Simulation summary

compound, space group, system, measured, theory, remark, highest Γ-point phonon frequency [1/cm]
Li2NiIn, "F-43m, #216", -, -, PW91, without LO-TO splitting, 418
hcp titanium, -, "uniaxial strain ∥ [0001]: +2.25%, transverse dimensions constant", -, EAM (force field), without LO-TO splitting, 293
CdZnSSe, "R3m, #160", (0001) in-plane biaxial strain of -1%, -, Stillinger-Weber (force field), without LO-TO splitting, 431
antiperovskite Ca3SnO, "Pm-3m, #221", (001) in-plane biaxial strain of +0.75%, -, PBE, without LO-TO splitting, 287
Sn2HfTiO6, "I4mm, #107", keeping the Pb2HfTiO6 lattice, -, PBEsol, without LO-TO splitting, 819
GeSi2C2Sn, "Imm2, #44", -, -, PET-OMat-S (machine-learned potential), without LO-TO splitting, 843
InAl2Sb3, "P3m1, #156", uniaxial strain ∥ [0001]: +1%, -, SevenNet-l3i5 (machine-learned potential), without LO-TO splitting, 265
wurtzite AlAs, P63mc, -3.6% uniaxial strain along [11-20], "unstrained AlAs (zinc blende, F-43m): highest zone-centre phonon = 363 cm⁻¹ (Raman)", RPBE, without LO-TO splitting, 353
TiTaCo3Al3, "R-3m, #166", -, -, MACE-MPA-0 (machine-learned potential), without LO-TO splitting, 395
LaAu, Cmcm, -, -, r2SCAN, without LO-TO splitting, 121
Cd2PI, R3m, +1.5% biaxial strain in the (0001) plane, -, PBE+D3(BJ), without LO-TO splitting, 301
Hf2W, "Fmmm, #69", -, -, MACE-MPA-0 (machine-learned potential), without LO-TO splitting, 134